- Hf₃Ge₂ (P4/mbm, No. 127), ε_biax = -3.6% in the (001) plane: PET-OMAD-S (machine-learned potential) atomic volume 17.8 Å³ per atom
- Ni₃CoCa₂ (C2/m, No. 12), +2.4% [010] uniaxial strain: SevenNet-0 (machine-learned potential) atomic volume 15.6 Å³ per atom
- 6R-TaS₂ (R3m, No. 160), ε_biax = -3% in the (0001) plane: r2SCAN+D3(BJ) atomic volume 18.2 Å³ per atom [experimental value: unstrained TaS2 (Fmm2): volume = 35.06 Å³/atom (diffraction)]
- Ta₂Zr₄SiC₄ (C2/m, No. 12), pressurized to 8 GPa: HSE06 atomic volume 13.9 Å³ per atom
- Fe5CoPd3Pt (Pmm2): r2SCAN atomic volume 13.4 Å³ per atom
- NiCs₂TeO₆ (P3̄m1, No. 164): PBEsol atomic volume 18.1 Å³ per atom
- cubic Laves phase Co₂Nb, -1.2% [111] uniaxial strain: r2SCAN atomic volume 12.3 Å³ per atom [experimental value: unstrained Co2Nb (Fd-3m): volume = 12.95 Å³/atom (diffraction)]
- ordered Mg₀.₅Cd₀.₂₅Zn₀.₂₅S (P3m1, No. 156), P3m1 chemical order, 20% hetero-pairs: r2SCAN atomic volume 22.5 Å³ per atom
- BiBaSe₂F (P4/nmm, No. 129): WC atomic volume 26.5 Å³ per atom
- stannite-type SnCdCu₂Te₄, +1.5% [100] uniaxial strain: PBEsol atomic volume 29.6 Å³ per atom
- CdNaSi (P4/nmm, No. 129): r2SCAN atomic volume 22.9 Å³ per atom
- ordered Sn₀.₅Si₂.₅N₄ (I4̄, No. 82): LDA atomic volume 10.3 Å³ per atom
- AlW4Mo5 (P4/mmm): PBEsol atomic volume 15.4 Å³ per atom
- Ag₂P₂S₇ (C2/m, No. 12): PET-MAD-S 1.6 (machine-learned potential) atomic volume 23.1 Å³ per atom
- CaAl2Po4 (I422): PET-MAD-S 1.6 (machine-learned potential) atomic volume 34.5 Å³ per atom
- Sn₄Ge₂Se₃Te₃ (P2/m, No. 10), ε_biax = +0.5% in the (001) plane: PET-MAD-S 1.6 (machine-learned potential) atomic volume 28.2 Å³ per atom